First-principles data

Cu2Sc2Sr3O5Te2 in I4/mmm by mBEEF (remark: doubtful: it includes the strain energy of another functional's geometry) → formation energy -2.53 eV/atom
Al2InNP2 in Imm2, (001) in-plane biaxial strain of -1.5% by LDA → energy relative to the unstrained cell 3.448 meV/atom, mean in-plane stress, positive in tension -2.044 GPa
Al2CO in P-4m2 by HSE → electron effective mass 0.28 m_e
ZnPb3Te4 in C2/m by GFN1-xTB (tight binding) → volume 28.8 Å³/atom
Ti2Se in P63/mmc, (0001) in-plane biaxial strain of -2.4% by HSE → density of states within about 0.2 eV of the Fermi level 0.377 states/eV per atom, energy relative to the unstrained cell 13.75 meV/atom, mean in-plane stress, positive in tension -5.819 GPa
ZnAsS3 in C2/m, +1.5% equibiaxial strain in (001), other strain components zero by r²SCAN+D3(BJ) (remark: without LO-TO splitting) → highest zone-center phonon 414 cm-1
AlNiRuTi in F-43m, fixed TiFeNiAl cell by PBEsol+SOC → density of states within about 0.2 eV of the Fermi level 0.704 states/eV per atom, largest spin moment on one atom 0.000 μB
Ge2As2S5 in P-3m1 by r²SCAN+rVV10 → calculated band gap 0.66 eV
AgPt2Mo in P4/mmm by HSE12s (remark: without LO-TO splitting) → highest zone-center phonon 238 cm-1
rock-salt calcium oxide in Fm-3m, (110) in-plane biaxial strain of -2% by r²SCAN → volume 13.5 Å³/atom [experiment: unstrained CaO (Fm-3m): volume 13.94 Å³/atom (298 K, diffraction)]
SnInTlZnP4 in I-4 by r²SCAN → formation energy -0.18 eV/atom
LiNi4Sb in C2/m by GGA-PBEsol → density of states within about 0.2 eV of the Fermi level 0.792 states/eV per atom, shear modulus (Hill average) 67.59 GPa, Young's modulus (Hill average) 177.2 GPa, Poisson's ratio (Hill average) 0.310, longitudinal speed of sound in a polycrystal 5.386 km/s, transverse speed of sound in a polycrystal 2.824 km/s
scandium dioxide in P-1, +3% [001] uniaxial strain by r²SCAN → density of states within about 0.2 eV of the Fermi level 0.307 states/eV per atom, energy relative to the unstrained cell 4.097 meV/atom, uniaxial stress, positive in tension 3.966 GPa
molybdenum dinitride in P-6m2, (0001) in-plane biaxial strain of -3% by GGA-PBEsol → volume 8.9 Å³/atom
AlGa2N3 in P3m1, +1.5% [0001] uniaxial strain by HSE06+BSE → refractive index at 589 nm with excitons 2.341
Al2Pd in P-62m by r²SCAN → formation energy -0.60 eV/atom